Computed values

Within vdW-DF-cx, LaRb2Te4Y (P2/m, no. 10) (remark: doubtful) is found to have a mean electron mass of 0.48 m_e.
Within GGA-PBEsol, L12 Pt3Ag (Pm-3m) (+2.25% uniaxial strain along [111]) is found to have a volume of 15.4 Å³/atom. Experimentally, unstrained Pt3Ag (Pm-3m) has a volume of 14.83 Å³/atom (diffraction).
Within r²SCAN, LuSe4Ta (P2/c, no. 13) (+3.6% shear strain between [001] and [010]) is found to have a mean electron mass of 1.24 m_e.
Within r²SCAN, Al2GaN6Sc3 (Cm, no. 8) (+0.8% uniaxial strain along [001]) is found to have a volume of 12.2 Å³/atom.
ordered Sr0.5Ca0.5PdIn2Si (C2, no. 5) was studied in HSE, where its volume equals 22.3 Å³/atom.
Gd3O (P6322, no. 182) was studied in r²SCAN, where its lowest optical phonon at the zone centre (negative if imaginary) equals 71.15 cm⁻¹.
Within r²SCAN, InSbF6 (C2/m) (-3% uniaxial strain along [100]) (remark: doubtful) is found to have a hole mass (harmonic mean over directions) of 1.321 m_e.
Within MACE-MPA-0 (machine-learned potential), BiGaS2 (R-3m, no. 166) is found to have a volume of 25.0 Å³/atom.
Within rev-vdW-DF2, Cl3Si (R-3, no. 148) (at 1.5 GPa) is found to have an onset of strong absorption (10 per μm) of 5.088 eV, a reflectance at 589 nm of 10.17 %, a refractive index at 589 nm of 1.936, an extinction coefficient at 589 nm of 0.000, a refractive index at 193 nm of 2.314 and an extinction coefficient at 193 nm of 0.485.
Within rev-vdW-DF2, ordered Hf0.75Ti0.25Se2 (R-3m, no. 166) (at 4.5 GPa) is found to have a density of states within about 0.4 eV of the Fermi level of 0.210 states/eV per atom.
AuRh7 (Fm-3m, no. 225) was studied in r2SCAN+D3(BJ)-ATM+SOC, where its volume equals 14.1 Å³/atom.
Within MS1, hcp Ar (at 1 GPa) is found to have a mean electron mass of 0.56 m_e. In the lab, Ar (solid, Fm-3m) at ambient pressure shows an electron mass of 0.5 m_e (from Wannier series of Xe impurity, impurity exciton spectra).
Co3Ni7 (Amm2, no. 38) (+2% uniaxial strain along [100]) was studied in GGA-PBEsol, where its volume equals 10.4 Å³/atom.
cubic double perovskite AlO6Sr2Ta was studied in GGA-PBEsol, where its volume equals 11.8 Å³/atom.
Within WC, Co3MoSi4 (R3, no. 146) (+3% biaxial strain in the (10-10) plane) (remark: doubtful: the average over energy may be far from the value at the Fermi level itself, and can even change the other way) is found to have a density of states within about 0.2 eV of the Fermi level of 0.758 states/eV per atom.
ZrSi2 (Cmcm) (at 10 GPa) was studied in mTASK, where its density of states within about 0.2 eV of the Fermi level equals 0.159 states/eV per atom.